Simulation summary

When WTiHfC2 (R3m) is calculated with r2SCAN, the volume is 13 Å³ per atom.
When β-BeO (shear strain of +0.75% between the [100] and [001] directions) is calculated with PBEsol, the theoretical smallest direct gap is 7.137 eV. When unstrained BeO (wurtzite, P63mc) is measured, the band gap is 10.6 eV.